DFT results

Q: What does GGA-PBEsol give for Ag1 Au4 Sc5 in P4/mmm?
A: The mean atomic volume is 19 Å³/atom.

Task: estimate the r²SCAN result for In2 O4 Sr1 in Ama2 (+1.5% equibiaxial strain in (001)).
Answer: electron effective mass m* 0.33 m_e

Q: What does GGA-PBEsol give for Ge4 Nb2 Ti1 Zr3 in Amm2 (shear strain of +2.25% between the [001] and [010] directions)?
A: The DOS within ~0.2 eV of EF is 0.473 states/eV per atom, the E(ε) − E(0) is 2.644 meV per atom and the shear stress component is 2.152 GPa.

Q: What does r²SCAN give for La6C2InSb in Fm-3m?
A: The enthalpy of formation is -0.6 eV atom⁻¹.

Q: What does r²SCAN give for MnBiNO in P4/nmm (at 12 GPa)?
A: The DOS within ~0.2 eV of EF is 0.429 states/eV per atom, the near-EF spin polarization is -79.74 % and the largest atomic spin magnetic moment is 3.071 Bohr magnetons.

Task: estimate the GGA-PBEsol result for SiGeS4 in I-4 (-3% biaxial strain in the (100) plane).
Answer: electron effective mass m* 0.69 m_e

Task: estimate the WC result for Al5 Cu2 in I4/mmm (-1.5% equibiaxial strain in (100)).
Answer: DOS within ~0.2 eV of EF 0.359 states/eV per atom

Task: estimate the vdW-DF2 result for Hf3 Ir4 Si4 in Immm.
Answer: enthalpy of formation -0.7 eV atom⁻¹

Q: What does r2SCAN+D3(BJ) give for S6 Sn1 Ta2 in C2/m?
A: The DOS within ~0.4 eV of EF is 0.278 states/eV per atom.

Task: estimate the r2SCAN+D3(BJ) result for Zr2SnSSe5 in Cm (+0.8% biaxial strain in the (001) plane).
Answer: d_max from S to its first coordination shell 2.680 Å and perpendicular strain ε⊥ along the (001) normal -0.489 %

Q: What does HSE06+D3(BJ) give for S4 Te2 V1 W2 in P3m1?
A: The net magnetic moment μ is 0.1 μ_B/atom.

Q: What does GGA-PBEsol give for Pt3 Ta2 in Immm?
A: The enthalpy of formation is -0.7 eV atom⁻¹.

Q: What does DFT-LDA give for Co6 Ni1 Pd1 in Pmm2 (remark: doubtful: it includes the strain energy of another functional's geometry)?
A: The enthalpy of formation is 0.1 eV atom⁻¹.

Task: estimate the GGA-PBEsol result for Ca2CdPBi in Cmc21 (-0.75% uniaxial strain along [100]).
Answer: E(ε) − E(0) 0.424 meV per atom and uniaxial normal stress (compression negative) -0.621 GPa

Task: estimate the SCAN result for BaYCu2Sn2 in P-3m1 (remark: doubtful: it includes the strain energy of another functional's geometry).
Answer: enthalpy of formation -0.6 eV atom⁻¹

Q: What does GGA-PBEsol give for As4 Be2 Pb1 Sn1 in I-4 (at 2 GPa)?
A: The calculated energy band gap is 0.0 eV.

Task: estimate the GGA-PBEsol result for Pd3 Si5 Ta1 in Imm2.
Answer: DOS within ~0.2 eV of EF 0.522 states/eV per atom

Q: What does HSE give for ScAgGa in P-6m2?
A: The calculated energy band gap is 0.0 eV.

Q: What does PBEsol+SOC give for Cu2 La1 O4 in I41/a?
A: The DOS within ~0.4 eV of EF is 0.397 states/eV per atom, the largest atomic spin magnetic moment is 0.206 Bohr magnetons and the maximum absolute local orbital moment is 0.009 Bohr magnetons.

Q: What does rev-vdW-DF2 give for Bi2 Cl8 S2 Zn3 in C2/m?
A: The mean atomic volume is 24 Å³/atom.

Q: What does r²SCAN give for Fe1 In1 Y1 in C2/m (at 4 GPa)?
A: The DOS within ~0.2 eV of EF is 0.675 states/eV per atom, the near-EF spin polarization is -13.80 % and the largest atomic spin magnetic moment is 1.545 Bohr magnetons.

Task: estimate the MACE-MPA-0 (machine-learned potential) result for Co1 Fe3 Pd4 in C2/m.
Answer: compression modulus 172 GPa

Q: What does r²SCAN give for Mo1 Pb2 Ti3 in Cmmm?
A: The compression modulus is 125 GPa.

Q: What does PET-OMat-S (machine-learned potential) give for Ni4 Pd1 Sr1 in P-6m2?
A: The compression modulus is 109 GPa.

Task: estimate the mBEEF result for Ca8Pd5AuZn2 in Fmm2 (Fmm2 order with 33% unlike pairs).
Answer: calculated energy band gap 0.0 eV

Task: estimate the PET-OMAD-S (machine-learned potential) result for Ag5 Sn3 in C2/m.
Answer: mean atomic volume 20 Å³/atom

Task: estimate the HSE result for Cl8 K2 Mg2 Pd1 in C2/m.
Answer: calculated energy band gap 3.5 eV

Q: What does DD-r2SCANH give for C2H6N10O2 in P-1 (at 4.5 GPa)?
A: The calculated energy band gap is 5.7 eV.

Q: What does PET-OMAD-S (machine-learned potential) give for As1 B5 P2 Sb2 in R3m (ordered R3m structure with 0% unlike-atom pairs)?
A: The energy difference ΔE with respect to the R3m arrangement having 25% dissimilar-atom pairs is 2.935 meV per atom.

Task: estimate the r²SCAN result for As1 Nb1 in Cmcm.
Answer: elastic Debye temperature θD 444.3 K
Experiment gives As1 Nb1 (Weyl semimetal phase, I41md) a Debye temperature of 450 K (single crystal, calorimetric, thermal relaxation calorimetry).

Q: What does GFN1-xTB (tight binding) give for Co3 Si5 W1 in I-4m2 (+1.6% equibiaxial strain in (001))?
A: The E(ε) − E(0) is 4.063 meV per atom and the mean biaxial stress (tension positive) is 2.919 GPa.

Task: estimate the HSE12s result for Au2 Pd6 W1 in C2/m.
Answer: mean atomic volume 15 Å³/atom